formula; symmetry; case; functional; remark; result; observed
Li4SO3H4; Pm; -; r²SCAN; -; mean electron mass 0.53 m_e; -
Co3YB2; P6/mmm; at the lattice parameters of ScCo3B2; r²SCAN; doubtful; "Drude plasma energy (mean over directions) 3.700 eV; Drude plasma energy (along c) 5.439 eV; resistivity times mean free path, ρλ (mean over directions) 16.92 10⁻¹⁶ Ω m²; resistivity times mean free path, ρλ (along c) 8.555 10⁻¹⁶ Ω m²"; -
Sn3Ag2Ca; P6/mmm; -; MACE-MPA-0 (machine-learned potential); -; volume 26 Å³/atom; -
PdTe2; Pnnm; -; optB88-vdW; -; volume 27 Å³/atom; PdTe2 (P-3m1): volume = 23.90 Å³/atom (113 K, diffraction)
IrCoTi2Zr2Si4; C222; -; HSE12s; -; volume 16 Å³/atom; -
BaSiP2O8; C2/m; at 6 GPa; r2SCAN+D4; -; volume 12 Å³/atom; -
Ba3La3YO9; R3; -; GGA-PBEsol; -; bulk modulus 99 GPa; -
YO2; C2/m; at the lattice parameters of LuO2; MS0; -; calculated smallest direct gap 4.891 eV; -
Mo2SiC; Imm2; -; r²SCAN; -; energy of formation 0.1 eV/atom; -
MgZn2S3; P3m1; +0.5% biaxial strain in the (0001) plane; DD-r2SCANH; -; calculated band gap 4.1 eV; -
Zr2NiSi2; P4/mbm; -; GGA-PBEsol; -; "elastic constant C33 248.6 GPa; elastic constant C44 130.2 GPa; Poisson's ratio (Hill average) 0.265; longitudinal speed of sound in a polycrystal 6.709 km/s; transverse speed of sound in a polycrystal 3.793 km/s; elastic Debye temperature 500.9 K"; -
Ga2ZnMgSr; I-4m2; at 2 GPa; optB88-vdW; -; density of states within about 0.2 eV of the Fermi level 0.416 states/eV per atom; -
ZnTe; P6_422; uniaxially strained by +2.25% along [0001], zero transverse strain; GGA-PBEsol; -; lowest optical phonon at the zone centre (negative if imaginary) 44.69 cm⁻¹; -
pyrite-type GeN2; Pa-3; -; GGA-PBEsol; -; "lowest optical phonon at the zone centre (negative if imaginary) 217.4 cm⁻¹; mean electronic relative permittivity 7.430; long-wavelength refractive index (mean over directions) 2.726; birefringence (extraordinary less ordinary index) 0.000"; -
NiIr5; P4/mmm; +2% biaxial strain in (110), no Poisson relaxation; HSE12; -; calculated band gap 0.0 eV; -
Al3La2Ge; P-6m2; -; r²SCAN; -; "density 4.839 g/cm³; mean distance to the nearest neighbour 2.805 Å; lattice constant a 4.369 Å; lattice constant c 8.952 Å; mean distance from the La site to its 12 nearest neighbours 3.372 Å"; -